Simulation summary

[HSE06+D3] Si (silicon): elastic constant C33 = 173 GPa, elastic constant C44 = 84.0 GPa, elastic constant C66 = 84.0 GPa; vs measured: C33 165.7 GPa (single crystal, literature standard; sample axes, axes 1 and 2 not cube axes), C44 79.62 GPa (cubic, single crystal, 298 K)
[GGA-PBE] YbAgGe in No. 189: elastic constant C33 = 92.5 GPa, elastic constant C44 = 47.5 GPa, elastic constant C66 = 28.8 GPa; vs measured: C33 39.7 GPa (ZrNiAl type, single crystal, 4.2 K, ultrasonic phase comparison), C44 34.4 GPa (ZrNiAl type, single crystal, 4.2 K, ultrasonic phase comparison), C66 25 GPa (ZrNiAl type, single crystal, 4.2 K, ultrasonic phase comparison)
[LDA] FeCr2O4 in Fd-3m: elastic constant C33 = 284 GPa, elastic constant C44 = 63.2 GPa, elastic constant C66 = 63.2 GPa; vs measured: C44 116.7 GPa (chromite, single crystal, 298 K)
[r2SCAN+rVV10] marcasite-type iron diselenide: elastic constant C33 = 254 GPa, elastic constant C44 = 80.2 GPa, elastic constant C66 = 122 GPa
[MS2] HoMnO3 in P63cm: elastic constant C33 = 343 GPa, elastic constant C44 = 99.1 GPa, elastic constant C66 = 58.3 GPa
[revPBE] α-titanium in No. 194: elastic constant C33 = 182 GPa, elastic constant C44 = 45.1 GPa, elastic constant C66 = 47.4 GPa; vs measured: C33 180.7 GPa (single crystal, 300 K), C44 47 GPa (hcp, single crystal), C66 35.2 GPa (single crystal)
[r2SCANh] layered perovskite distrontium ruthenate: elastic constant C33 = 266 GPa, elastic constant C44 = 62.5 GPa, elastic constant C66 = 59.0 GPa; vs measured: C33 257.2 GPa (tetragonal layered perovskite, single crystal, 4 K, resonant ultrasound spectroscopy), C44 65.7 GPa (300 K, resonant ultrasound spectroscopy), C66 61.2 GPa (300 K, resonant ultrasound spectroscopy)
[optB86b-vdW] LiF (lithium fluoride): elastic constant C33 = 126 GPa, elastic constant C44 = 62.6 GPa, elastic constant C66 = 62.6 GPa; vs measured: C44 62.8 GPa (NaCl type, single crystal)
[SCAN] skutterudite rhodium triantimonide: elastic constant C33 = 201 GPa, elastic constant C44 = 53.2 GPa, elastic constant C66 = 53.2 GPa
[vdW-DF2] cobalt triphosphide skutterudite: elastic constant C33 = 252 GPa, elastic constant C44 = 96.6 GPa, elastic constant C66 = 96.6 GPa
[r²SCAN] helvite (Be3Mn4Si3O12S): elastic constant C33 = 169 GPa, elastic constant C44 = 54.2 GPa, elastic constant C66 = 54.2 GPa
[revPBE] cubic boron arsenide in No. 216: elastic constant C33 = 260 GPa, elastic constant C44 = 142 GPa, elastic constant C66 = 142 GPa; vs measured: C44 149 GPa (cubic, single crystal, 298 K)
[HSE] cubic rubidium borohydride in No. 216: elastic constant C33 = 28.7 GPa, elastic constant C44 = 5.6 GPa, elastic constant C66 = 5.6 GPa
[GGA-PBEsol] B2 TmZn: elastic constant C33 = 103 GPa, elastic constant C44 = 51.1 GPa, elastic constant C66 = 51.1 GPa; vs measured: C44 52.2 GPa (300 K)
[revPBE+D3] rhombohedral bismuth ferrite in No. 161: elastic constant C33 = 138 GPa, elastic constant C44 = 36.6 GPa, elastic constant C66 = 43.9 GPa; vs measured: C44 40 GPa (by acoustic pump-probe spectroscopy, on a single crystal)
[HSE] alpha-calcium: elastic constant C33 = 22.6 GPa, elastic constant C44 = 17.3 GPa, elastic constant C66 = 17.3 GPa; vs measured: C44 16 GPa